First-principles data

WC-type molybdenum phosphide (11-20) surface, 8.1 Å film; PBE; surface formation energy: 2.42 J m-2
Mg-Co compound MgCo2 in P63/mmc; PBEsol; E_form: 0.00 eV atom⁻¹
alpha-cristobalite germanium dioxide, substitutional Al on the Ge site (AlGe), 1 in 8; HSE06@PBE; calculated width of the largest electronic gap close to E_F: 4.163 eV; calculated highest occupied to lowest unoccupied eigenvalue gap: 0.658 eV; total magnetic moment per cell: 0.998 μ_B; largest local magnetic moment (spin contribution): 0.121 μ_B [experiment: undoped GeO2 (rutile, P42/mnm): band gap = 4.68 eV]
NaLiCu2O2 (sodium lithium copper oxide) in Immm; r2SCAN (remark: doubtful: the cell and its end members may not have kept one structure); ΔE_mix vs. I4/mmm LiCuO and I4/mmm NaCuO: 46.95 meV/atom
K3TaSb2O9 in Cmmm; MACE-MPA-0 (machine-learned potential); shear modulus (VRH average): 104.8 GPa; Young's modulus (Voigt–Reuss–Hill average): 254.5 GPa; highest Γ-point phonon frequency of the simulation cell: 791.5 1/cm
CdGeHf2Cl12 in R-3m; LDA (remark: doubtful); average electron effective mass: 2.35 m_e
cadmium chloride in P-4m2, two-dimensional structure, 2 layers; LDA; average electron effective mass: 0.43 m_e
In3Al2P3As2 in R3m; PET-MAD-S 1.6 (machine-learned potential); bulk modulus K: 66 GPa
BiSbTe3, neutral vacancy on the Te sublattice (VTe) (next to 2 Bi and 1 Sb) in a sheet, 20-atom cell; HSE06@PBE; calculated width of the largest electronic gap close to E_F: 0.541 eV; calculated highest occupied to lowest unoccupied eigenvalue gap: 0.541 eV
titanium disilicide in C2/c, substitutional Al on the Si site (AlSi) (12-fold site), 1 in 20; LDA (remark: doubtful: it includes the strain energy of another functional's geometry); ΔE_sub: 0.22 eV
Pb3Si2C in I-4m2, neutral Pb antisite on the Si site (PbSi), 30-atom cell; PBE; average DOS within approximately ±0.4 eV of the Fermi level: 0.241 states/eV per atom
TaWC (tantalum tungsten carbide) in P3m1, (11-20) slab, 9.2 Å film; PBEsol; E_vac − E_F: 4.07 eV
CdSnS2 (cadmium tin sulfide) in R3m, two-dimensional structure, 2 layers; HSE06@PBE (remark: doubtful); E_vac − E_CBM: 4.48 eV
Sr2PbO4-type cadmium stannate (010) surface, 5.0 Å film; LDA; E_vac − E_CBM: 5.03 eV
Y3InP3N in P4/mmm; r2SCAN; average DOS within approximately ±0.4 eV of the Fermi level: 0.181 states/eV per atom
ZrSnSe4 (zirconium tin selenide), substitutional Sb on the Sn site (SbSn) in a sheet, 1 in 6; PBEsol; E_vac − E_F: 5.88 eV
TiNb4CN4 in C2/m, neutral Nb vacancy (next to 2 C and 4 N), 30-atom cell; PBEsol; mean radial displacement of the defect's first coordination shell (positive outward): 0.005 Å; max. displacement of host atoms: 0.147 Å
ordered Li9Si2.5Ge1.5 in P3m1; PBE; E_form: -0.28 eV atom⁻¹
Pt2GeSi in Pmn21; PBE; average DOS within approximately ±0.4 eV of the Fermi level: 0.250 states/eV per atom
Pt-Ga compound PtGa in P213, (001) slab, 9.9 Å film; vdW-DF; average DOS within approximately ±0.2 eV of the Fermi level: 0.354 states/eV per atom
KNaTe (potassium sodium telluride) in F-43m; PBEsol; average volume per atom: 38.3 A^3/atom [experiment: KNaTe (Pnma): volume = 33.78 Å³/atom (diffraction)]
Mg-Ag-Au compound Mg2AgAu in Fm-3m; PBEsol; average DOS within approximately ±0.4 eV of the Fermi level: 0.273 states/eV per atom; shear modulus (VRH average): 32.97 GPa; Young's modulus (Voigt–Reuss–Hill average): 87.52 GPa; orientationally averaged unscreened plasma frequency: 8.218 eV; (ρλ)_avg over directions: 9.487 10⁻¹⁶ Ω m²; ΔE_mix vs. Pm-3m MgAg and Pm-3m MgAu: -18.91 meV/atom
NaGaSe2 in I4/mcm, (101) surface, 7.4 Å film; PBE+D3(BJ); ionization energy: 5.42 eV
GaInP2 in C2/m, Te substituting for P, 1 in 18; SevenNet-l3i5 (machine-learned potential); ΔE_sub: -1.47 eV
zinc-blende gallium antimonide (110) surface in F-43m, 6.6 Å film; HSE06; E_vac − E_CBM: 4.25 eV [experiment: electron affinity = 4.06 eV (single crystal, (110) face, photoelectric threshold minus gap)]
Ga3AlN2P2 in Cm, (010) surface, 8.8 Å film; PBEsol; E_vac − E_CBM: 4.10 eV
zinc germanium nitride (010) surface in P21/c, 6.4 Å film; PBEsol; surface formation energy: 1.40 J m-2
Ge3C (11-20) surface in P63mc, 9.1 Å film; PET-OMAD-S (machine-learned potential); surface formation energy: 0.64 J m-2
Nb-Mo compound Nb2Mo3 in I4/mmm; r2SCAN; calculated E_gap: 0.00 eV
Ga4GeS8 in C2/m, (110) surface, 7.0 Å film; PBE (remark: doubtful: the cells may differ in a second way, such as a distortion that only some of them made, so their differences needn't come from the stated change); ionization energy: 6.45 eV
K2Au2GeSe4 (010) surface in Fddd, 14.0 Å film; r2SCAN; ionization energy: 5.40 eV
W2SSe3 in P3m1, neutral W vacancy (next to 3 S and 3 Se), 24-atom cell; PBE+D3(BJ) (remark: doubtful); total magnetic moment per cell: 0.376 μ_B; largest local magnetic moment (spin contribution): 0.059 μ_B